r2SCAN+rVV10 run on cubic Sc-Mg-Hg compound Sc2MgHg [Fm-3m, no. 225] finished: E_f = -0.28 eV/atom
HSE06 run on triclinic B6 Mn1 O18 Sr6 Y1 [P-1, no. 2], temperature: 300 finished: four-phonon scattering fraction for heat-carrying phonons at 300 K (BTE, HSE06) = 11.9 %, Λ at κ_cum/κ_L = 0.5 (HSE06 phonon BTE, 300 K) = 16.8 nm
an independent-particle absorption spectrum (r2SCAN, shifted to G0W0's gap) run on MgGa2SiN4 [Pmn21] finished: theoretical energy of the absorption threshold above the fundamental gap = 0.12 eV, birefringence (λ = 589 nm) = 0.016, refractive index at a wavelength of 589 nm = 2.09
r2SCAN, of the electrons alone, at long wavelengths run on tetragonal calcium magnesium fluoride (CaMg2F6) [P42/mnm, no. 136] finished: optical birefringence = 0.020, refractive index n = 1.413; vs experimental value: CaMg2F6 (phase not stated): refractive index 1.405 (at 589 nm, least principal value)
TASK run on monoclinic Ge1 Mg2 N4 Sn1 [Pc, no. 7] finished: theoretical E_g,dir^TASK − E_g,fund^TASK = 0.00 eV
phonons alone in PBEsol, at 300 K, with spin-orbit coupling run on Sr4Cd3Tl [I4/mmm] finished: phonon-limited electrical resistivity at 300 K including spin-orbit coupling = 37.72 μΩ·cm, conduction-electron mean free path at 300 K with spin-orbit effects included = 5.9 nm
r2SCAN+D4 run on laitakarite (Bi4Se3) [R-3m, no. 166] finished: width of the spectral range with hyperbolic behavior = 0.00 eV, metric chroma (C*) = 7, lightness L* = 76, CIE a* = -1, CIELAB yellow-blue coordinate b* = -7, integrated solar absorptance A_sol of an optically flat surface = 49 %
PBEsol run on hexagonal O1 Sb3 Zr5 [P63/mcm, no. 193] finished: modulus of rigidity = 64 GPa, elastic modulus = 165 GPa
r2SCAN+rVV10 run on monoclinic Cu2 In2 S1 Te3 [C2, no. 5] finished: r2SCAN-BTE κ_l ∥ a at 300 K = 5.81 W m-1 K-1, b-axis lattice thermal conductivity at 300 K from the Boltzmann transport equation with r2SCAN = 5.40 W m-1 K-1, c-axis phonon thermal conductivity κ_ph at T = 300 K (Boltzmann transport equation, r²SCAN meta-GGA) = 5.65 W m-1 K-1, Λ_50 at 300 K (phonon BTE, r2SCAN) = 121.5 nm, isotropic average of the lattice thermal conductivity tensor at 300 K without isotopic disorder (phonon Boltzmann equation, r2SCAN meta-GGA) = 5.67 W m-1 K-1, relative weight of four-phonon processes in the scattering of heat-conducting phonons at 300 K from r2SCAN with van der Waals interactions = 15.5 %
HSE06 run on orthorhombic CsTeF5 (cesium pentafluorotellurate(IV)) [Pnma, no. 62] finished: theoretical lowest direct bandgap = 6.36 eV, theoretical energy gap including spin-orbit interaction = 6.28 eV
HSE06+D3 run on orthorhombic Ag2 Se1 Sn1 Te2 [Cmc21, no. 36] finished: mean atomic volume = 30.0 Å^3/atom
HSE06 run on trigonal I1 O6 Pb1 Rb1 [P312, no. 149] finished: E_f = -0.70 eV/atom
AMSET without the carriers' screening of phonons (r2SCAN's bands fitted to HSE06's, with spin-orbit coupling) run on tetragonal silver copper aluminum sulfide (AgCuAl2S4) [I-42m, no. 121] finished: relative contribution of polar optical phonons to hole scattering in the pure crystal at 600 K = 97 %, best-to-worst-axis S²σ ratio at 600 K from AMSET, at the hole concentration that maximises the best-axis S²σ = 2.0, maximum p-type power factor along the best axis at 600 K from AMSET = 11.0 μW/(cm K²), AMSET electrical conductivity at 600 K for a hole concentration of 10¹⁹ cm⁻³ = 8 S/cm, AMSET-calculated mobility at 600 K for a hole concentration of 10¹⁹ cm⁻³ = 5 cm²/Vs
r2SCAN run on TiRhZn [P-3m1] finished: magnetic moment per atom = 0.00 μB per atom
r2SCAN run on scheelite-type zirconium germanate finished: mass density = 6.02 g/cm3, energy above the lowest-energy combination of other phases = -15 meV atom⁻¹, cohesive energy (E_coh) = 6.29 eV/atom
r2SCAN run on hexagonal barium titanate finished: E_f = -3.40 eV/atom; vs experimental value: BaTiO3 (tetragonal, P4mm): formation enthalpy -1641 kJ/mol
r2SCAN+rVV10 run on cubic K2LiAlF6 [Fm-3m, no. 225] finished: mean atomic volume = 11.7 Å^3/atom; vs experimental value: volume 12.06 Å³/atom (diffraction)
r2SCAN+rVV10 run on tetragonal copper mercury aluminum sulfide (CuHg2AlS4) [I-4, no. 82] finished: maximum acousto-optic figure of merit M_2 for longitudinal waves = 112.60 10⁻¹⁵ s³/kg, Brillouin figure (n⁷p²/ρv)_max = 1213 10⁻⁹ m² s/kg, mean refractive index change per unit pressure = -19.78 10⁻³ per GPa, maximum stress-optic coefficient = 56.17 per TPa
phonons at Γ and the response to a field (r2SCAN+rVV10) run on rhombohedral cadmium aluminum bismuth telluride (CdAlBiTe) [R3m, no. 160] finished: low-frequency dielectric constant used as input to AMSET = 13.9, effective polar phonon energy = 23 meV
strained cells' levels (r2SCAN, without spin-orbit coupling) run on Sr3B2N4 [Pm-3m] finished: hole deformation potential = 2.1 eV
r2SCAN run on monoclinic potassium manganese chromium sulfide (K2MnCr2S6) [Cm, no. 8] finished: mass density = 3.00 g/cm3, energy above the lowest-energy combination of other phases = 7 meV atom⁻¹, cohesive energy (E_coh) = 3.86 eV/atom
r2SCAN with the gap of HSE06, with independent particles run on Mn2TeO6 [P42/mnm] finished: film k at 365 nm = 2.00, refractive index n of the film at 365 nm = 1.87
r2SCAN run on (30-32) hexagonal Y-Pd-In compound YPdIn surface [P-62m, no. 189] finished: work function = 3.67 eV
r2SCAN run on Ho2PbC [P63/mmc] finished: E_f = -0.69 eV/atom